Within HISS, Hf2 S3 Se5 Ti2 (space group P1) is found to have a me* of 0.58 m_0. Be2 Cl5 Cs1 (space group C2) was studied in LDA+SOC, where its me* equals 0.42 m_0. Within HSEsol+SOC, C1 Hf1 S1 Zr1 (space group R3m) is found to have an atomic volume of 14.7 Å^3/atom. Within SevenNet-l3i5 (machine-learned potential), Lu3 Mg1 Y2 (space group P4/mmm) is found to have an elastic modulus C44 of 20.55 GPa, an isotropic Poisson ratio (VRH) of 0.350, a longitudinal sound speed in the polycrystalline material of 3.141 km s⁻¹, a S-wave velocity of the polycrystalline material of 1.507 km s⁻¹ and a Debye temperature ΘD from the average sound velocity of 163.4 K. Within HSE06, La1 O8 Sc1 Ta2 (space group C2) ((100) biaxial strain, ε = -3%) is found to have a computed bandgap energy of 5.35 eV. C6 Mo3 Si2 Ti1 (space group P3m1) ([0001] axis strained uniaxially by +1.5%) was studied in HISS+SOC, where its atomic volume equals 11.8 Å^3/atom. Within HISS, Ba1 Cd1 Ga3 (space group I4mm) is found to have a density of electronic states g(E) within roughly 0.2 eV on either side of the Fermi level of 0.308 states/eV per atom. Within r²SCAN, Cl6 Mn2 Sr1 (space group P-31m) (remark: doubtful) is found to have a me* of 2.18 m_0. Within r²SCAN, Au4 Ca1 Zn3 (space group P4/mmm) is found to have an atomic volume of 17.5 Å^3/atom. Within vdW-DF-cx, Ge1 Mg1 N4 Y2 (space group I-42m) (remark: without LO-TO splitting) is found to have an ω_max(Γ) of 631 cm⁻¹. rutile SnO2 ([001] axis strained uniaxially by +3.6%) was studied in WC, where its computed lowest direct bandgap equals 0.685 eV. In experiments on unstrained SnO2 (tetragonal, P42/mnm), the band gap is 3.6 eV. Within HSE06+BSE, zinc blende BN ([001] axis strained uniaxially by -2.4%) is found to have a n_BSE(589 nm) of 2.250. Measurements on unstrained BN (cubic, F-43m) find a refractive index of 2.097 (at 712.5 nm, 300 K). Within PBEsol, Br3 I1 Pt2 (space group P1) (remark: doubtful) is found to have a hole effective mass (harmonic mean over directions) of 2.411 m_0. Within PET-OMat-S (machine-learned potential), Cr2SiMoC4 (space group P3m1) is found to have an elastic modulus C44 of 28.76 GPa, an isotropic Poisson ratio (VRH) of 0.364, a longitudinal sound speed in the polycrystalline material of 6.952 km s⁻¹, a S-wave velocity of the polycrystalline material of 3.211 km s⁻¹ and a Debye temperature ΘD from the average sound velocity of 479.7 K. Ag3 Al1 (space group Pmm2) (in the Ag3In lattice) was studied in HSE06 (remark: doubtful: the cells may differ in a second way, such as a distortion that only some of them made, so their differences needn't come from the stated change), where its average band velocity magnitude at EF equals 9.648 10⁵ m/s. CaLaNi2Si4 (space group Amm2) was studied in PET-MAD-S 1.6 (machine-learned potential), where its atomic volume equals 17.4 Å^3/atom. BaPbW2O6 (space group Fm-3m) was studied in r2SCAN+rVV10, where its atomic volume equals 12.9 Å^3/atom. Within PBEsol+DMFT, S3 Se1 Sn1 Ti1 (space group Cm) is found to have a largest persistent d-electron local moment in the paramagnet of 0.063 μ_B, an instantaneous d-shell moment (maximum over sites) of 1.424 μ_B and a quasiparticle mass renormalisation of 1.027. Within PBEsol, Li3SbS3Te (space group R3m) is found to have an elastic modulus C13 of 6.07 GPa, an elastic modulus C33 of 12.06 GPa, an elastic modulus C44 of 6.59 GPa, an isotropic Poisson ratio (VRH) of 0.265, a longitudinal sound speed in the polycrystalline material of 2.395 km s⁻¹ and a S-wave velocity of the polycrystalline material of 1.354 km s⁻¹. Mo3 Ta2 Ti1 (space group P4/mmm) was studied in PBEsol (remark: without LO-TO splitting), where its ω_max(Γ) equals 273 cm⁻¹. Sc3Au2Zn3 (space group P-62m) was studied in HSE06, where its atomic volume equals 19.2 Å^3/atom. Hf3 O8 Sn1 (space group P-43m) was studied in PBEsol+U, where its computed bandgap energy equals 4.00 eV. Within PET-OMAD-S (machine-learned potential), Rh10 Sc1 Zr1 (space group C2/m) ([100] axis strained uniaxially by -0.75%) is found to have a wavenumber of the lowest-lying optical phonon at the Brillouin zone centre (negative if imaginary) of 93.50 cm⁻¹. Within PET-OMAD-S (machine-learned potential), wurtzite InN (space group P63mc) is found to have an atomic volume of 15.5 Å^3/atom. When it is measured, the volume is 15.39 Å³/atom (diffraction).